Calculated properties

| compound | space group | case | functional | remark | average volume per atom [Å^3/atom] | experiment |
|---|---|---|---|---|---|---|
| CaMg₂Ir | Cmcm | under biaxial strain of -1% in the (001) plane | r²SCAN | - | 21.8 | - |
| AlWTiHf2N5 | Imm2 | -1% uniaxial strain along [010] | r²SCAN | - | 10.2 | - |
| MgCd₆S₇ | R3m | - | r²SCAN | - | 25.0 | - |
| CH₄N₂Se | P-42₁m | - | LDA | - | 12.5 | - |
| hcp Au | - | - | r²SCAN | - | 17.6 | volume = 17.77 Å³/atom (diffraction) |
| Sr₂HfNiO₆ | P4/mmm | under biaxial strain of -2.25% in the (110) plane | PBEsol | - | 12.0 | - |
| Ag2FeSnS4 | Fmm2 | +2% biaxial strain in the (001) plane | PBEsol | - | 22.1 | unstrained Ag2FeSnS4 (I-42m): volume = 22.57 Å³/atom (diffraction) |
| Ba₂Al₂O₅ | P4/mmm | at p = 20 GPa | r²SCAN | - | 11.9 | - |
| Sr4Ca2SnGeTe8 | C2/m | - | PBEsol | - | 33.2 | - |
| C₁₆H₈Br₈GaS₄Se₈ | C2/c | uniaxial [001] strain of -0.5% | r2SCAN+D3(BJ) | - | 18.7 | unstrained C16H8Br8GaS4Se8 (C2/c): volume = 19.03 Å³/atom (293 K, diffraction) |
| Pt₃CoCu₆Al₂ | Cm | - | HSE06 | - | 13.2 | - |
| CH₂N₄ | P1 | - | HSE06+D3(BJ) | - | 10.4 | - |
| HgCd₃Se₂Te₂ | R3m | under biaxial strain of -2% in the (10-10) plane | HSE06 | - | 31.5 | - |
| Ba₂MnNbO₆ | Fm-3m | ↑↓↑↓ spin stacking of (111) planes | r²SCAN | - | 13.3 | - |
| Mg3WPd12 | P4/mmm | at 12 GPa | PBEsol | - | 14.0 | - |
| B₄P₂AsSb | P3m1 | - | GFN1-xTB (tight binding) | - | 13.3 | - |
| AgIn₃N₂Se₂ | P-4m2 | - | MACE-MPA-0 (machine-learned potential) | - | 21.6 | - |
| CsCl-type RhIn | - | under biaxial strain of +0.5% in the (110) plane | OFR2 | - | 16.3 | unstrained RhIn (Pm-3m): volume = 16.32 Å³/atom (diffraction) |
| chalcopyrite CdSiAs₂ | - | uniaxial [001] strain of -2% | r²SCAN | - | 23.8 | - |
| YGeTaO₆ | P-31m | - | SCAN+rVV10 | - | 12.1 | - |
| gamma′-Ni₃Al | Pm-3m | under biaxial strain of -1% in the (001) plane | PET-OMat-S (machine-learned potential) | - | 11.1 | - |
| VZnGa | P63/mmc | at 3 GPa | PBEsol | - | 13.5 | - |
| Hf3Sn | Pm-3n | - | PBEsol | - | 21.0 | - |
| In₂ScPd₃ | P4/mmm | - | r²SCAN | - | 17.7 | - |
| wurtz-stannite MgCu₂SiSe₄ | - | under biaxial strain of +4.5% in the (010) plane | r²SCAN | - | 23.1 | unstrained MgCu2SiSe4 (Pmn21): volume = 21.98 Å³/atom (293 K, diffraction) |
| rock-salt InAs | Fm-3m | - | LAK | - | 24.2 | InAs (F-43m): volume = 27.79 Å³/atom (diffraction) |
| Li7Cu | Cmmm | - | HSE06 | doubtful: it relaxed to a cell whose proportions differ from the given one's by over 8% | 18.1 | - |
| KCN₅O₂ | Cc | under biaxial strain of -1.5% in the (001) plane | PBEsol | - | 13.8 | - |
| LaRuMnSi2 | F222 | - | r²SCAN | - | 17.9 | - |
| Hf6GaSi | P-6m2 | - | TM | - | 19.2 | - |
| TmBi2O4Cl | P4/mmm | - | r²SCAN | - | 16.6 | volume = 16.29 Å³/atom (diffraction) |
| Mg₂Ni₃Si | R-3m | uniaxial [0001] strain of -1% | r²SCAN | - | 12.8 | - |